Q: What does DFT (LDA) give for a nanosheet of 6R-lead iodide [R3̄m] (2-layer)?
A: The directionally averaged hole effective mass (harmonic mean) is 1.662 m_0.

Q: What does r2SCAN+rVV10 give for a nanosheet of Sn₂S₃Se [Pm] (2-layer)?
A: The directionally averaged hole effective mass (harmonic mean) is 0.471 m_0.

Task: estimate the PBEsol+D3(BJ) result for a nanosheet of In₄TeSe₂S [Pm] (2-layer).
Answer: directionally averaged hole effective mass (harmonic mean) 2.146 m_0

Q: What does rev-vdW-DF2 give for GeSb₂SeTe₃ [R3m] (remark: doubtful: the gap is so narrow that the bands may be inverted)?
A: The directionally averaged hole effective mass (harmonic mean) is 0.098 m_0.

Q: What does DFT-PBE give for ScInN2 [P3m1] (remark: doubtful)?
A: The directionally averaged hole effective mass (harmonic mean) is 0.568 m_0.

Task: estimate the DFT-PBEsol result for YGaO3 [R3c].
Answer: directionally averaged hole effective mass (harmonic mean) 2.412 m_0, polycrystalline shear modulus in the Voigt-Reuss-Hill approximation 68.68 GPa, polycrystalline Young's modulus (Hill) 178.1 GPa, ω_max(Γ) of the simulation cell 666.6 1/cm, mixing energy relative to Y₂O₃ and Ga₂O₃ in the R3̄c structure 3.455 meV/atom and Poisson's ratio (Hill) 0.296

Q: What does PBE+D3(BJ) give for a nanosheet of In₂SeS [P3m1] (3-layer)?
A: The directionally averaged hole effective mass (harmonic mean) is 1.988 m_0.

Task: estimate the WC result for MgZn₂CdO₄ [Pm].
Answer: directionally averaged hole effective mass (harmonic mean) 0.534 m_0 and mixing energy relative to MgZn₃O₄ and MgCd₃O₄ in the Pm structure 19.88 meV/atom

Task: estimate the DFT-PBE result for Y₄Hf₂TiSnO₁₄ [C2/m].
Answer: directionally averaged hole effective mass (harmonic mean) 1.127 m_0 and mixing energy relative to Y₄Ti₃SnO₁₄ and Y₄Hf₃SnO₁₄ in the R3̄m structure 1.453 meV/atom

Q: What does DFT-PBE give for SnSiO₄ [Pc] (remark: doubtful)?
A: The directionally averaged hole effective mass (harmonic mean) is 4.831 m_0.

Task: estimate the DFT-PBEsol result for Fe₄SbAs₃S₄ [P1] (remark: doubtful).
Answer: directionally averaged hole effective mass (harmonic mean) 1.005 m_0

In the lab, CdGa2S4 (I-4) shows a hole mass of 0.59 m_e (single crystal, 10 K, analysis of measured exciton spectra).
Q: What does DFT-PBEsol give for cadmium thiogallate (CdGa₂S₄) [Ama2]?
A: The directionally averaged hole effective mass (harmonic mean) is 0.488 m_0.